Computed values

formula & space group & system & theory & remark & result & observed \\
\hline
C1 Ge2 Si2 Sn1 & Imm2, no. 44 & (100) face, 5.8 Å film & DFT-PBEsol & doubtful: it includes the strain energy of another functional's geometry & γ_surf 1.2 J/m2 & - \\
Be2 Br3 Cl1 & Cm, no. 8 & - & PET-OMAD-S+D3(BJ) (machine-learned potential) & - & formation energy -1.3 eV/atom & - \\
Ta2CuAl & Pmmm & - & PET-OMAD-S (machine-learned potential) & - & formation energy -0.1 eV/atom & - \\
As1 In2 P1 & Pmn21, no. 31 & - & DFT (r2SCAN) & - & unit-cell parameter a 4.236 Å; lattice constant b 7.343 Å; c 6.958 Å & - \\
Cl2 Ga1 & Pnna, no. 52 & (001) face, 9.5 Å film & HSE06@PBE & - & theoretical Eg^dir 4.886 eV & - \\
In3 S1 Se2 & Cm, no. 8 & - & PET-MAD-S 1.6+D3(BJ) (machine-learned potential) & without LO-TO splitting & maximum zone-center phonon frequency (no LO-TO splitting) 299 cm^-1 & - \\
C3 N1 Zr4 & Pm-3m, no. 221 & - & MACE-MPA-0 (machine-learned potential) & - & K0 269 GPa & - \\
Ge1 Sb2 Te4 & R3m, no. 160 & sheet, 1 layer & PET-OMat-S (machine-learned potential) & doubtful: it includes the strain energy of another functional's geometry & formation energy -0.1 eV/atom & - \\
CdGePAs & R3m & (11-20) surface, 4.1 Å film & DFT-PBEsol & - & γ_surf 0.3 J/m2 & - \\
Ge2 Sb1 V1 & R3m, no. 160 & - & DFT-PBEsol & - & atomic volume 19 Å³ per atom & - \\
In2NSb & R3m & (11-20) surface, 3.9 Å film & DFT (r2SCAN) & - & theoretical energy gap 1.2 eV & - \\
Hf2 Mg1 O5 & Cmcm, no. 63 & - & PW91 & - & theoretical Eg^dir 4.923 eV & - \\
Mo1 Se1 Te1 & - & sheet & DFT (LDA) & - & hole effective mass (harmonic mean over directions) 0.855 m0 & - \\
Al3 As2 P1 & Cc, no. 9 & (010) face, 11.9 Å film & HSE06@PBE & - & theoretical Eg^dir 2.127 eV & - \\
F4 H3 K1 & R-3c, no. 167 & - & DFT-PBE & - & unit-cell parameter a 7.434 Å; c 12.90 Å & a = 7.458, c = 11.818 Å (173 K) \\
O4 Ti1 V1 & Cmmm, no. 65 & (100) face, 9.8 Å film & DFT-PBE & - & γ_surf 0.5 J/m2 & - \\
Ga1 In2 N6 Sc3 & P2/m, no. 10 & - & DFT (r2SCAN) & - & me* 0.53 m0 & - \\
Ga1 O3 Sc1 & Cm, no. 8 & - & DFT-PBEsol & - & average nearest-neighbor distance around Sc (CN = 4) 2.030 Å & - \\
HfSn2GeO8 & Cmm2 & neutral Sn vacancy (site 2 of 2), 24-atom cell, from the pure elements & MACE-MPA-0 (machine-learned potential) & doubtful & formation enthalpy 11.0 eV & - \\
W2AlGaB2 & C2 & Pb substituting for Al, 1 in 5 & DFT-PBEsol & doubtful: it includes the strain energy of another functional's geometry & substitutional energy 3.8 eV & - \\
zincblende CdO & - & (110) face, 10.9 Å film & PET-OMAD-S (machine-learned potential) & - & γ_surf 0.8 J/m2 & CdO (Fm-3m): mean surface energy = 0.5 J/m² (rough surface enthalpy from heat of dissolution of powder, heat of solution calorimetry) \\
Nb1 S4 Se4 W3 & Pm, no. 6 & neutral S antisite on the W site (site 1 of 3), 24-atom cell & PBE+D3(BJ) & - & electronic density of states near the Fermi level (within about 0.4 eV) 0.388 states/eV per atom & - \\
BaSrZrTiO6 & F-43m & - & DFT-PBEsol & - & atomic volume 13 Å³ per atom & - \\
monoclinic Ag2CO3 & - & - & DFT-PBE & doubtful: it includes the strain energy of another functional's geometry & formation energy -0.7 eV/atom & formation enthalpy = -505 kJ/mol (298 K) \\
Sn4S5TeSe2 & Pm & - & hybrid DFT (HSE06) & - & theoretical energy gap 0.0 eV & - \\
4H-SiC & P63mc & (10-10) surface, 5.4 Å film, hydrogen-capped & BLYP & - & EA 1.5 eV & - \\
Cd1 Mg1 O6 Sn2 & Cm, no. 8 & - & LAK & doubtful: it includes the strain energy of another functional's geometry & enthalpy of mixing ΔH_mix from the C2/m end members CdSnO3 and MgSnO3 16.85 meV atom⁻¹ & - \\
Ga3 In1 O6 & R3, no. 146 & - & PW91 & - & theoretical energy gap 1.9 eV & (In0.25Ga0.75)2O3 (alloy): band gap = 4.55 eV (PLD film) \\
Ga1 S1 & R-3m, no. 166 & sheet, 2 layers & HSE06@PBE & - & theoretical Eg^dir 2.976 eV & Ga1 S1 (3-layer polytype, R-3m): band gap = 2.55 eV (film, room-temperature photoluminescence) \\
S1 Se5 Sn3 & P31m, no. 157 & - & PET-OMat-S+D3(BJ) (machine-learned potential) & without LO-TO splitting & maximum zone-center phonon frequency (no LO-TO splitting) 279 cm^-1 & - \\
Ir1 Ni1 Si2 & Pmn21, no. 31 & (100) face, 3.4 Å film & DFT (r2SCAN) & - & nearest-neighbor distance averaged over all atoms 2.222 Å; distance between the top and bottom atomic planes of the slab 1.769 Å; shortest interatomic distance 2.200 Å & - \\
C4 Nb1 Si3 & P3m1, no. 156 & P on the C site (site 2 of 4), 1 in 16 & PET-OMat-S (machine-learned potential) & - & substitutional energy 0.2 eV & - \\